Computed values

W2VCsS6 [P-62m, hexagonal], temperature: 300 by Boltzmann equation in r2SCAN+rVV10 → mean lattice thermal conductivity in r2SCAN with dispersion forces at 300 K 7 W/(m K), lattice thermal conductivity in its worst direction at 300 K by the Boltzmann equation in r2SCAN 0.91 W/(m K), ratio of the best direction's lattice thermal conductivity to the worst's at 300 K by the Boltzmann equation in r2SCAN 10.94, mean width of the phonons, as a share of their frequency, at 300 K by the Boltzmann equation in r2SCAN 0.62 %, share of the lattice thermal conductivity that is tunnelling between modes at 300 K by the Boltzmann equation in r2SCAN 0.59 %
InZn2NS2 [Cmc21, orthorhombic], temperature: 300 by Boltzmann equation in r2SCAN+rVV10 → mean lattice thermal conductivity in r2SCAN with dispersion forces at 300 K 15.0 W/(m K), lattice thermal conductivity in its worst direction at 300 K by the Boltzmann equation in r2SCAN 14.11 W/(m K), ratio of the best direction's lattice thermal conductivity to the worst's at 300 K by the Boltzmann equation in r2SCAN 1.12, mean width of the phonons, as a share of their frequency, at 300 K by the Boltzmann equation in r2SCAN 1.00 %, share of the lattice thermal conductivity that is tunnelling between modes at 300 K by the Boltzmann equation in r2SCAN 1.00 %
MgVS2 [R-3m], temperature: 300 by Boltzmann equation in r2SCAN+rVV10 (remark: without scattering by spins) → mean lattice thermal conductivity in r2SCAN with dispersion forces at 300 K 12.4 W/(m K), lattice thermal conductivity in its worst direction at 300 K by the Boltzmann equation in r2SCAN 12.24 W/(m K), ratio of the best direction's lattice thermal conductivity to the worst's at 300 K by the Boltzmann equation in r2SCAN 1.01
zinc-blende GeC [F-43m], temperature: 300 by Boltzmann equation in r2SCAN+rVV10 → mean lattice thermal conductivity in r2SCAN with dispersion forces at 300 K 275.3 W/(m K), lattice thermal conductivity in its worst direction at 300 K by the Boltzmann equation in r2SCAN 275.27 W/(m K), ratio of the best direction's lattice thermal conductivity to the worst's at 300 K by the Boltzmann equation in r2SCAN 1.00, mean width of the phonons, as a share of their frequency, at 300 K by the Boltzmann equation in r2SCAN 0.10 %, share of the lattice thermal conductivity that is tunnelling between modes at 300 K by the Boltzmann equation in r2SCAN 1.00 %
Ga2Te5 [I4/m], temperature: 300 by Boltzmann equation in r2SCAN+rVV10 (remark: relaxed again to a volume 9% larger than its try's) → mean lattice thermal conductivity in r2SCAN with dispersion forces at 300 K 3.1 W/(m K), lattice thermal conductivity in its worst direction at 300 K by the Boltzmann equation in r2SCAN 2.52 W/(m K), ratio of the best direction's lattice thermal conductivity to the worst's at 300 K by the Boltzmann equation in r2SCAN 1.69, mean width of the phonons, as a share of their frequency, at 300 K by the Boltzmann equation in r2SCAN 1.18 %, share of the lattice thermal conductivity that is tunnelling between modes at 300 K by the Boltzmann equation in r2SCAN 1.53 %
CdIn2SnP4 [P-42m], temperature: 300 by Boltzmann equation in r2SCAN+rVV10 → mean lattice thermal conductivity in r2SCAN with dispersion forces at 300 K 25.8 W/(m K), lattice thermal conductivity in its worst direction at 300 K by the Boltzmann equation in r2SCAN 25.18 W/(m K), ratio of the best direction's lattice thermal conductivity to the worst's at 300 K by the Boltzmann equation in r2SCAN 1.07, mean width of the phonons, as a share of their frequency, at 300 K by the Boltzmann equation in r2SCAN 0.33 %, share of the lattice thermal conductivity that is tunnelling between modes at 300 K by the Boltzmann equation in r2SCAN 0.20 %
AlGaGe4As2 [R3m, rhombohedral], temperature: 300 by Boltzmann equation in r2SCAN+rVV10 → mean lattice thermal conductivity in r2SCAN with dispersion forces at 300 K 36.3 W/(m K), lattice thermal conductivity in its worst direction at 300 K by the Boltzmann equation in r2SCAN 27.40 W/(m K), ratio of the best direction's lattice thermal conductivity to the worst's at 300 K by the Boltzmann equation in r2SCAN 1.49, mean width of the phonons, as a share of their frequency, at 300 K by the Boltzmann equation in r2SCAN 0.42 %, share of the lattice thermal conductivity that is tunnelling between modes at 300 K by the Boltzmann equation in r2SCAN 0.47 %
gallium phosphide (GaP), temperature: 300 by Boltzmann equation in r2SCAN+rVV10 → mean lattice thermal conductivity in r2SCAN with dispersion forces at 300 K 107.3 W/(m K), lattice thermal conductivity in its worst direction at 300 K by the Boltzmann equation in r2SCAN 107.25 W/(m K), ratio of the best direction's lattice thermal conductivity to the worst's at 300 K by the Boltzmann equation in r2SCAN 1.00, mean width of the phonons, as a share of their frequency, at 300 K by the Boltzmann equation in r2SCAN 0.50 %, share of the lattice thermal conductivity that is tunnelling between modes at 300 K by the Boltzmann equation in r2SCAN 0.00 %; vs lab value: thermal conductivity = 0.8 W/(cm K)
lutetium oxyselenide (Lu2O2Se) [P-3m1, trigonal], temperature: 300 by Boltzmann equation in r2SCAN+rVV10 → mean lattice thermal conductivity in r2SCAN with dispersion forces at 300 K 16.0 W/(m K), lattice thermal conductivity in its worst direction at 300 K by the Boltzmann equation in r2SCAN 11.38 W/(m K), ratio of the best direction's lattice thermal conductivity to the worst's at 300 K by the Boltzmann equation in r2SCAN 1.61, mean width of the phonons, as a share of their frequency, at 300 K by the Boltzmann equation in r2SCAN 0.91 %, share of the lattice thermal conductivity that is tunnelling between modes at 300 K by the Boltzmann equation in r2SCAN 0.58 %
BeMgSe2 [Pna21, orthorhombic], temperature: 300 by Boltzmann equation in r2SCAN+rVV10 → mean lattice thermal conductivity in r2SCAN with dispersion forces at 300 K 14.6 W/(m K), lattice thermal conductivity in its worst direction at 300 K by the Boltzmann equation in r2SCAN 14.06 W/(m K), ratio of the best direction's lattice thermal conductivity to the worst's at 300 K by the Boltzmann equation in r2SCAN 1.08, mean width of the phonons, as a share of their frequency, at 300 K by the Boltzmann equation in r2SCAN 0.61 %, share of the lattice thermal conductivity that is tunnelling between modes at 300 K by the Boltzmann equation in r2SCAN 0.82 %
MoWTe4 [P-6m2, hexagonal], temperature: 300 by Boltzmann equation in r2SCAN+rVV10 → mean lattice thermal conductivity in r2SCAN with dispersion forces at 300 K 17.6 W/(m K), lattice thermal conductivity in its worst direction at 300 K by the Boltzmann equation in r2SCAN 1.72 W/(m K), ratio of the best direction's lattice thermal conductivity to the worst's at 300 K by the Boltzmann equation in r2SCAN 14.89, mean width of the phonons, as a share of their frequency, at 300 K by the Boltzmann equation in r2SCAN 0.36 %, share of the lattice thermal conductivity that is tunnelling between modes at 300 K by the Boltzmann equation in r2SCAN 0.18 %
ZnGaSnAs3 [C2221], temperature: 300 by Boltzmann equation in r2SCAN+rVV10 → mean lattice thermal conductivity in r2SCAN with dispersion forces at 300 K 18.9 W/(m K), lattice thermal conductivity in its worst direction at 300 K by the Boltzmann equation in r2SCAN 16.62 W/(m K), ratio of the best direction's lattice thermal conductivity to the worst's at 300 K by the Boltzmann equation in r2SCAN 1.24, mean width of the phonons, as a share of their frequency, at 300 K by the Boltzmann equation in r2SCAN 0.90 %, share of the lattice thermal conductivity that is tunnelling between modes at 300 K by the Boltzmann equation in r2SCAN 1.00 %
cadmium telluride (CdTe), temperature: 300 by Boltzmann equation in r2SCAN+rVV10 → mean lattice thermal conductivity in r2SCAN with dispersion forces at 300 K 5.6 W/(m K), lattice thermal conductivity in its worst direction at 300 K by the Boltzmann equation in r2SCAN 5.60 W/(m K), ratio of the best direction's lattice thermal conductivity to the worst's at 300 K by the Boltzmann equation in r2SCAN 1.00, mean width of the phonons, as a share of their frequency, at 300 K by the Boltzmann equation in r2SCAN 2.70 %, share of the lattice thermal conductivity that is tunnelling between modes at 300 K by the Boltzmann equation in r2SCAN 1.59 %; vs lab value: thermal conductivity = 6.2 W/(m K)
CdHgTe2 [I-42d, tetragonal], temperature: 300 by Boltzmann equation in r2SCAN+rVV10 → mean lattice thermal conductivity in r2SCAN with dispersion forces at 300 K 0.64 W/(m K), lattice thermal conductivity in its worst direction at 300 K by the Boltzmann equation in r2SCAN 0.63 W/(m K), ratio of the best direction's lattice thermal conductivity to the worst's at 300 K by the Boltzmann equation in r2SCAN 1.01, mean width of the phonons, as a share of their frequency, at 300 K by the Boltzmann equation in r2SCAN 5.80 %, share of the lattice thermal conductivity that is tunnelling between modes at 300 K by the Boltzmann equation in r2SCAN 15.00 %
chalcopyrite BeSiAs2, temperature: 300 by Boltzmann equation in r2SCAN+rVV10 → mean lattice thermal conductivity in r2SCAN with dispersion forces at 300 K 127.5 W/(m K), lattice thermal conductivity in its worst direction at 300 K by the Boltzmann equation in r2SCAN 126.58 W/(m K), ratio of the best direction's lattice thermal conductivity to the worst's at 300 K by the Boltzmann equation in r2SCAN 1.02, mean width of the phonons, as a share of their frequency, at 300 K by the Boltzmann equation in r2SCAN 0.20 %, share of the lattice thermal conductivity that is tunnelling between modes at 300 K by the Boltzmann equation in r2SCAN 0.33 %
antifluorite Mg2Sn [Fm-3m], temperature: 300 by Boltzmann equation in r2SCAN+rVV10 → mean lattice thermal conductivity in r2SCAN with dispersion forces at 300 K 8.6 W/(m K), lattice thermal conductivity in its worst direction at 300 K by the Boltzmann equation in r2SCAN 8.64 W/(m K), ratio of the best direction's lattice thermal conductivity to the worst's at 300 K by the Boltzmann equation in r2SCAN 1.00, mean width of the phonons, as a share of their frequency, at 300 K by the Boltzmann equation in r2SCAN 1.14 %, share of the lattice thermal conductivity that is tunnelling between modes at 300 K by the Boltzmann equation in r2SCAN 2.17 %; vs lab value: thermal conductivity = 7.1 W/(m K) (300 K)